Computed values

PBEsol run on alpha-LiAlO₂, -1.2% (0001) biaxial strain finished: static dielectric constant ε_0 = 10.6
r²SCAN+D4 run on Cd₄SeS₃ (space group P-43m) finished: static dielectric constant ε_0 = 9.2
r²SCAN run on GeSi₅N₈ (space group I-4), +1.5% (100) biaxial strain finished: static dielectric constant ε_0 = 9.2
LDA run on marcasite FeS₂ (space group Pnnm), biaxially strained by +2% in the (001) plane, cell otherwise fixed (remark: doubtful) finished: static dielectric constant ε_0 = 29.2 [experiment: unstrained FeS2 (Pa-3): static permittivity 24.11]